LaYNb<sub>2</sub>O<sub>8</sub> in #5 | PW91 | calculated widest gap in the density of states around E<sub>F</sub> 3.788 eV | calculated gap between the highest occupied and lowest unoccupied levels 3.788 eV
MgZnO2 in P3m1, Al substituting for Zn, 16.7% Al | PBEsol+U | calculated widest gap in the density of states around E<sub>F</sub> 1.868 eV | calculated gap between the highest occupied and lowest unoccupied levels 0.000 eV; vs observed: Mg0.5Zn0.5O (alloy): band gap 4.5 eV (film)
Mg<sub>5</sub>Cd<sub>2</sub>O<sub>7</sub> in #12, neutral missing O atom (site 4 of 4), 42 atoms per supercell | r2SCAN | calculated widest gap in the density of states around E<sub>F</sub> 2.533 eV | calculated gap between the highest occupied and lowest unoccupied levels 2.533 eV
Pb<sub>3</sub>ZrTi<sub>2</sub>O<sub>9</sub> in #25 | HSE06 | calculated widest gap in the density of states around E<sub>F</sub> 3.547 eV | calculated gap between the highest occupied and lowest unoccupied levels 3.547 eV
tohdite (HAl<sub>5</sub>O<sub>8</sub>), neutral missing O atom (site 3 of 4), 28 atoms per supercell | PBEsol | calculated widest gap in the density of states around E<sub>F</sub> 2.801 eV | calculated gap between the highest occupied and lowest unoccupied levels 2.801 eV
ordered Cs<sub>0.5</sub>Rb<sub>0.5</sub>O<sub>3</sub>Cl in #160 | HSE06@PBE | calculated widest gap in the density of states around E<sub>F</sub> 7.038 eV | calculated gap between the highest occupied and lowest unoccupied levels 7.038 eV
beta-potassium carbonate, substitutional B impurity at the C site, 25% B doping | HSEsol | calculated widest gap in the density of states around E<sub>F</sub> 3.930 eV | calculated gap between the highest occupied and lowest unoccupied levels 1.408 eV | total magnetization of the cell 1 μB | largest local spin magnetic moment μ<sub>spin</sub> 0.230 μB
Ge5Si3 in Cm, Sb substituting for Si (site 3 of 3), 1 in 12 | mBJ | calculated widest gap in the density of states around E<sub>F</sub> 1.095 eV | calculated gap between the highest occupied and lowest unoccupied levels 0.000 eV
ordered Hf<sub>0.5</sub>Ti<sub>0.5</sub>O<sub>2</sub> in #18, substitutional F impurity at the O site (next to 2 Hf and 1 Ti), 12.5% F doping | PBE | calculated widest gap in the density of states around E<sub>F</sub> 2.831 eV | calculated gap between the highest occupied and lowest unoccupied levels 0.000 eV; vs observed: Hf0.5Ti0.5O2 (orthorhombic, Pbcn): optical gap 3.42 eV (film, as deposited, indirect allowed transition, XPS Hf:Ti 0.48:0.52, optical absorption)
ordered Hf<sub>0.5</sub>Zr<sub>0.5</sub>Se<sub>1.5</sub>S<sub>1.5</sub> in #6, substitutional O impurity at the S site (site 3 of 3), 1 out of 12 | HSE06@PBE | calculated widest gap in the density of states around E<sub>F</sub> 0.883 eV | calculated gap between the highest occupied and lowest unoccupied levels 0.883 eV
ordered In<sub>0.5</sub>GaAl<sub>0.5</sub>O<sub>3</sub> in #8, neutral missing O atom (next to 1 Ga), 30 atoms per supercell | HSE06@PBE | calculated widest gap in the density of states around E<sub>F</sub> 3.098 eV | calculated gap between the highest occupied and lowest unoccupied levels 3.098 eV
SnGeSi<sub>4</sub> in #44, neutral Sn on the Ge site, 30 atoms per supercell | revPBE | calculated widest gap in the density of states around E<sub>F</sub> 0.370 eV | calculated gap between the highest occupied and lowest unoccupied levels 0.370 eV
LaYAl<sub>2</sub>O<sub>6</sub> in #155, neutral missing Al atom, 40 atoms per supercell | PBE | calculated widest gap in the density of states around E<sub>F</sub> 4.460 eV | calculated gap between the highest occupied and lowest unoccupied levels 0.067 eV
MoCrS4 in P-6m2 | HSEsol | calculated widest gap in the density of states around E<sub>F</sub> 0.543 eV | calculated gap between the highest occupied and lowest unoccupied levels 0.543 eV
KNaSe in #216, substitutional As impurity at the Se site, 1 out of 8 | r2SCAN | calculated widest gap in the density of states around E<sub>F</sub> 1.509 eV | calculated gap between the highest occupied and lowest unoccupied levels 0.000 eV
In<sub>2</sub>AlAs<sub>3</sub> in #119 | PBEsol | calculated widest gap in the density of states around E<sub>F</sub> 0.268 eV | calculated gap between the highest occupied and lowest unoccupied levels 0.268 eV
MgZn<sub>2</sub>O<sub>3</sub> in #119 | revTPSS | calculated widest gap in the density of states around E<sub>F</sub> 1.391 eV | calculated gap between the highest occupied and lowest unoccupied levels 1.391 eV; vs observed: MgZn2O3 (alloy, P63mc): band gap 3.99 eV (film, optical transmission)
CsH2PO4 in P21/m, neutral H vacancy (1-fold site), 32-atom cell | PBEsol | calculated widest gap in the density of states around E<sub>F</sub> 4.876 eV | calculated gap between the highest occupied and lowest unoccupied levels 0.343 eV
ordered Hf<sub>0.25</sub>Zr<sub>0.75</sub>O<sub>2</sub> in #25, substitutional F impurity at the O site (site 1 of 6), 12.5% F doping | PBE | calculated widest gap in the density of states around E<sub>F</sub> 3.485 eV | calculated gap between the highest occupied and lowest unoccupied levels 0.000 eV
ordered PbZr<sub>0.5</sub>Ti<sub>0.5</sub>O<sub>3</sub> in #99 | HSE03 | calculated widest gap in the density of states around E<sub>F</sub> 2.668 eV | calculated gap between the highest occupied and lowest unoccupied levels 2.668 eV
ZrSnS<sub>4</sub> in #74, neutral H at an interstitial site, 24 atoms per supercell | PBEsol | calculated widest gap in the density of states around E<sub>F</sub> 0.306 eV | calculated gap between the highest occupied and lowest unoccupied levels 0.000 eV
GaAl<sub>5</sub>As<sub>6</sub> in #156 | B3LYP | calculated widest gap in the density of states around E<sub>F</sub> 2.415 eV | calculated gap between the highest occupied and lowest unoccupied levels 2.415 eV
ZrSnS<sub>2</sub>Se<sub>2</sub> in #156 | HSE06@PBE | calculated widest gap in the density of states around E<sub>F</sub> 1.254 eV | calculated gap between the highest occupied and lowest unoccupied levels 1.254 eV
ordered Hg<sub>0.5</sub>Zn<sub>0.5</sub>S<sub>0.5</sub>Se<sub>0.5</sub> in #156, neutral S self-interstitial, 36 atoms per supercell | PBE | calculated widest gap in the density of states around E<sub>F</sub> 0.219 eV | calculated gap between the highest occupied and lowest unoccupied levels 0.219 eV
ordered Rb<sub>0.5</sub>Na<sub>0.5</sub>HO in #6 | HSE06@PBE | calculated widest gap in the density of states around E<sub>F</sub> 4.340 eV | calculated gap between the highest occupied and lowest unoccupied levels 4.340 eV
4H-cadmium iodide, substitutional S impurity at the I site (site 1 of 2), 1 out of 16 | r²SCAN+D4 | calculated widest gap in the density of states around E<sub>F</sub> 2.195 eV | calculated gap between the highest occupied and lowest unoccupied levels 0.000 eV; vs observed: CdI2 (P63mc): band gap 3.2 eV (an indirect gap, at an unstated temperature, by optical absorption, on a single crystal)
ordered Mg<sub>0.75</sub>Zn<sub>0.25</sub>O in #221, substitutional Bi impurity at the Mg site, 8.33% Bi doping | PBE+U | calculated widest gap in the density of states around E<sub>F</sub> 2.198 eV | calculated gap between the highest occupied and lowest unoccupied levels 0.000 eV
ordered CdS<sub>0.5</sub>Se<sub>0.5</sub> in #115 | HSE06@PBE | calculated widest gap in the density of states around E<sub>F</sub> 1.492 eV | calculated gap between the highest occupied and lowest unoccupied levels 1.492 eV
Sn2SiGeC4 in P-4m2, In substituting for Sn, 1 in 8 | HSE06 | calculated widest gap in the density of states around E<sub>F</sub> 1.270 eV | calculated gap between the highest occupied and lowest unoccupied levels 0.000 eV | total magnetization of the cell 0.997 μB | largest local spin magnetic moment μ<sub>spin</sub> 0.132 μB
willemite-II silicon nitride, neutral missing N atom, 28 atoms per supercell | HSE03 | calculated widest gap in the density of states around E<sub>F</sub> 2.316 eV | calculated gap between the highest occupied and lowest unoccupied levels 0.000 eV | total magnetization of the cell 1 μB | largest local spin magnetic moment μ<sub>spin</sub> 0.097 μB; vs observed: undoped Si3N4 (amorphous): band gap 5.0 eV (stoichiometric)
hexagonal cadmium sulfide | r²SCANh | calculated widest gap in the density of states around E<sub>F</sub> 2.332 eV | calculated gap between the highest occupied and lowest unoccupied levels 2.332 eV; vs observed: band gap 2.4 eV (bulk)
zinc-blende aluminum antimonide, neutral missing Sb atom, 32 atoms per supercell | PBEsol (remark: doubtful) | calculated widest gap in the density of states around E<sub>F</sub> 0.427 eV; vs observed: undoped AlSb (F-43m): band gap 1.58 eV (indirect)